Simulation summary

With DFT-PBEsol, we obtain for CsCl-type AlRh (at the lattice parameters of FeRh) a mean distance to the nearest neighbour of 2.576 Å and a mean distance from the Al site to its 8 nearest neighbours of 2.576 Å. Calculations on the copper sulfide Cu2S (space group #224) with PET-OMAD-S (machine-learned potential) yield a volume of 19.3 Å³/atom. When Cu2S (P43212) is measured, the volume is 15.02 Å³/atom (diffraction). Calculations on the hafnium titanium oxide HfTiO4 (space group #8) (+3% biaxial strain parallel to (010), zero out-of-plane strain) with DFT (r2SCAN) yield an energy relative to the unstrained cell of 28.46 meV/atom and a mean in-plane stress, positive in tension of 10.80 GPa. Calculations on zinc-blende CdO (ε_biax = -1% in the (110) plane) with DFT-PBEsol yield a lowest optical phonon at the zone centre (negative if imaginary) of 336.6 cm⁻¹. With DFT-PBEsol, we obtain for NiCu2 (space group Immm) a formation energy of 0.02 eV/atom. With DFT-PBEsol, we obtain for ScBAl2N4 (space group #111) a volume of 10.1 Å³/atom. Calculations on the calcium titanium niobium oxide Ca2TiNbO6 (space group #123) with SevenNet-0 (machine-learned potential) (remark: without LO-TO splitting) yield a highest zone-center phonon frequency of 632 cm-1. With DFT-PBE, we obtain for the lead iron tantalum oxide Pb2FeTaO6 (space group #123) (ε_biax = +1% in the (100) plane) a calculated band gap of 0.00 eV. With HSEsol, we obtain for the tin oxide SnO2 (space group #180) a calculated band gap of 3.61 eV. When SnO2 (P42/mnm) is measured, the band gap is 3.5 eV (approximate). With DFT (LDA), we obtain for AlVO3 (space group Pm-3m) a volume of 9.0 Å³/atom. Calculations on the lutetium tantalum niobium oxide Lu2TaNbO8 (space group #3) with MACE-MPA-0 (machine-learned potential) yield a volume of 12.1 Å³/atom. Calculations on the tungsten nitride W2N (space group #141) with DFT (LDA) yield a volume of 11.8 Å³/atom.